## Al₄NP₂As in P-4m2, No. 115
PBEsol results
elastic tensor component C33: 118.9 GPa
elastic tensor component C44: 59.23 GPa
Poisson's ratio (Voigt–Reuss–Hill average): 0.284
empirically estimated Vickers hardness: 7.432 GPa
longitudinal acoustic velocity (polycrystalline average): 7.360 km s⁻¹
transverse wave speed c_T in a polycrystalline solid: 4.040 km s⁻¹

## Ti₂V₂GeSi in P4mm, No. 99
MACE-MPA-0 (machine-learned potential) results
G_Hill: 69.79 GPa
E_VRH: 180.9 GPa
elastic tensor component C11: 192.6 GPa
elastic tensor component C12: 164.1 GPa
elastic tensor component C13: 76.00 GPa
elastic tensor component C33: 314.4 GPa

## Ta-W compound TaW in Fd-3m, No. 227
PBEsol results
elastic tensor component C44: 78.77 GPa
Poisson's ratio (Voigt–Reuss–Hill average): 0.353
longitudinal acoustic velocity (polycrystalline average): 4.557 km s⁻¹
transverse wave speed c_T in a polycrystalline solid: 2.174 km s⁻¹
θ_D^el: 285.9 K

## Mg-Ag-Ga-Al compound Mg₃AgGa₂Al₃ in P-62m, No. 189
SevenNet-0 (machine-learned potential) results
bulk elastic modulus: 61 GPa

## silicon carbide in P3m1, No. 156, +3% biaxial strain in the (11-20) plane, other dimensions held
BEEF-vdW results
remark: without LO-TO splitting
maximum zone-center phonon frequency (no LO-TO splitting): 846 1/cm
expt.: unstrained SiC (3C (zinc blende), F-43m): highest zone-centre phonon = 797.5 cm⁻¹ (292 K, FTIR reflectance)

## strontium gallium hydride (SrGaH₅) in P2₁, No. 4, on the lattice of BaGaH5
LDA results
remark: doubtful: this method may have relaxed the cell to another structure than the given one
computed lowest direct bandgap: 2.822 eV

## CuIn₂PSe₂ in I-4m2, No. 119, at 4 GPa
revTPSS results
volume: 24 Å3/atom

## Bi₃SbTe₆ in Cm, No. 8
HISS results
computed bandgap: 0.7 eV

## ZrSn2S2Se4 in P-3m1
r2SCAN+rVV10 results
softest optical mode frequency at q = 0 (negative if unstable): 21.27 1/cm

## CdHe2TiF6 in Fm-3m
SevenNet-l3i5 (machine-learned potential) results
softest optical mode frequency at q = 0 (negative if unstable): -136.0 1/cm

## Mn-Au compound MnAu₂ in Immm, No. 71, on the lattice of MnPt2
PBEsol results
remark: without LO-TO splitting
maximum zone-center phonon frequency (no LO-TO splitting): 250 1/cm

## Ti5Pt in Cmmm
HSE06 results
D(E) averaged from about 0.2 eV below to about 0.2 eV above E_F: 0.769 states/eV per atom

## YSc2Ni3 in P4/mmm
PET-OMat-S (machine-learned potential) results
softest optical mode frequency at q = 0 (negative if unstable): 77.39 1/cm

## RbAgBr2 in P4/nmm
r²SCAN results
theoretical density: 4.277 g/cm³
average distance from each atom to its closest neighbor: 2.868 Å
unit-cell edge length a: 5.234 Å
lattice parameter c: 10.01 Å
mean Rb-site bond distance (CN = 14): 3.919 Å

## Ga₇P₃As₂Sb₂ in R3m, No. 160
PBEsol results
volume: 23 Å3/atom

## ordered Ga₀.₂₅Al₀.₇₅ in C2/m, No. 12
SCAN results
remark: doubtful: it includes the strain energy of another functional's geometry
ΔH_f: 0.0 eV atom⁻¹